Task: estimate the r²SCAN result for H_i[0] in AgBa2Sr [R3m, #160] (simulation box of 28 atoms).
Answer: maximum host-atom displacement 0.206 Å

Task: estimate the r²SCAN result for a neutral Pd vacancy in kotulskite (PdTe) [P63/mmc] (32-atom cell, Te-rich).
Answer: defect formation energy -0.28 eV

Q: What does r²SCAN give for the (100) surface of Sc3Ir2Cu [Cmmm] (4.6 Å film)?
A: The mean distance to the closest neighbouring atom is 2.642 Å, the geometric slab thickness excluding atomic radii is 2.494 Å and the shortest nearest-neighbor distance is 2.605 Å.

Q: What does HSE06 give for the (100) surface plane of Mg5Zn4 [I4/mmm, #139] (13.1-Å-thick slab)?
A: The work function is 3.64 eV.

Q: What does HSE06 give for the (110) surface of Zr3In2Al [P4/mmm] (4.4 Å film)?
A: The electronic density of states near the Fermi level (within about 0.2 eV) is 1.345 states/eV per atom.

Task: estimate the SCAN result for an isolated sheet of HS2Ta [R3m, #160] (4L) (remark: doubtful).
Answer: electron affinity χ 4.16 eV

Task: estimate the PBEsol result for F_i[0] in As3Ga5Sb2 [Cm, #8] (simulation box of 30 atoms).
Answer: calculated occupied-unoccupied gap 0.000 eV

Q: What does LDA give for the (11-20) surface plane of 1T-PdSe2 (3.8-Å-thick slab)?
A: The work function is 4.76 eV.
When PdSe2 (puckered pentagonal layered, Pbca) is measured, the work function is 4.88 eV (film, 20 layers, Kelvin probe force microscopy).